compound; space group; case; theory; remark; mean atomic volume [A^3/atom]; experiment
BeCd2Te3; P3m1, trigonal; -; rev-vdW-DF2; -; 30.9; -
Mg3ZnO4; P-6m2, hexagonal; at 3 GPa; LAK; -; 11.0; -
ScFeGa5; P4/mmm; -; PET-OMat-S (machine-learned potential); -; 16.4; -
YZn3; Pm-3m, cubic; -; DFT (PBEsol); -; 18.4; YZn3 (Pnma): volume = 18.62 Å³/atom (diffraction)
Ga2SeS; Cm; -; PET-OMat-S+D3(BJ) (machine-learned potential); -; 22.7; -
SiP; R3m, rhombohedral; +2% uniaxial strain along [1-100]; r2SCAN+D3(BJ); -; 20.5; unstrained SiP (Cmc21): volume = 20.64 Å³/atom (293 K, diffraction)
TiVMoSnS8; P2/m, monoclinic; -; rVV10; -; 20.2; -
Rh4As4SeS3; R3; -; HSE06 hybrid DFT; -; 16.4; -
SnSi5C2; Amm2, orthorhombic; -; PET-OMAD-S (machine-learned potential); -; 15.8; -
wurtzite CdS; P63mc, hexagonal; -2.25% uniaxial strain along [1-100]; OFR2; -; 24.8; unstrained CdS (P63mc): volume = 25.12 Å³/atom (diffraction)
MgZnCd2Te4; Cm, monoclinic; -1.5% biaxial strain in the (010) plane; DFT-LDA; -; 30.5; -
Ga3AlP2Sb2; R3m, rhombohedral; +1.2% uniaxial strain along [11-20]; PET-OMAD-S (machine-learned potential); -; 24.4; -
RhAlBr6; C2, monoclinic; -; DFT-LDA; -; 24.7; -
Mn2CoAl; F-43m, cubic; +3% biaxial strain in the (110) plane; HSE06 hybrid DFT; doubtful: the run may have ended in a false, metastable or unconverged electronic or spin state; 13.8; -
Mg2Zn3STe4; R3m, rhombohedral; +1.5% biaxial strain in the (11-20) plane; DFT (PBEsol); -; 28.3; -
SrPtGe3; I4mm, tetragonal; +3.6% uniaxial strain along [001]; WC; -; 20.6; -
Rh2Cu3; R-3m, rhombohedral; -; MACE-MPA-0 (machine-learned potential); -; 13.9; -
TiPd2In; Fm-3m, cubic; -; r2SCAN meta-GGA; -; 16.5; -
W2GeSi3; P4/mmm; -; DFT-LDA; -; 13.5; -
MgAu5As; P4/mmm, tetragonal; -; vdW-DF-C09; -; 18.5; -
ZnAu2Al; P4/mmm, tetragonal; -; HSE06 hybrid DFT; -; 16.0; -
Cs2AgAs; Cmcm, orthorhombic; +1.5% biaxial strain in the (001) plane; PET-OMAD-S (machine-learned potential); -; 35.6; -
L12 TiPt3; Pm-3m, cubic; +2% uniaxial strain along [111]; LAK; -; 15.7; unstrained TiPt3 (Pm-3m): volume = 14.80 Å³/atom (diffraction)
Al2PSb; R3m, rhombohedral; -; HSE06 hybrid DFT; -; 24.7; -
GaAl3Sb3As; Pmm2, orthorhombic; -0.75% biaxial strain in the (100) plane; PBE0-1/3; -; 27.0; -
CaNb2O6; C2/m, monoclinic; +0.5% biaxial strain in the (001) plane; r2SCAN meta-GGA; -; 13.8; unstrained CaNb2O6 (Pbcn): volume = 12.41 Å³/atom (diffraction)
RhCuAl2; Fm-3m; -; HSE06 hybrid DFT; -; 13.2; -
KSbO2; C2/c, monoclinic; -; DFT (PBEsol); -; 18.6; -
RhAl3; Pm-3m, cubic; -; DFT-LDA; -; 13.9; -
Co3Ge2; R-3m, rhombohedral; -; r2SCAN meta-GGA; -; 13.0; -
Ga5AlP4As2; P3m1, trigonal; -; HSE06 hybrid DFT; -; 21.5; -
GeSiCSn; P-4m2, tetragonal; -; DFT (PBEsol); -; 18.1; -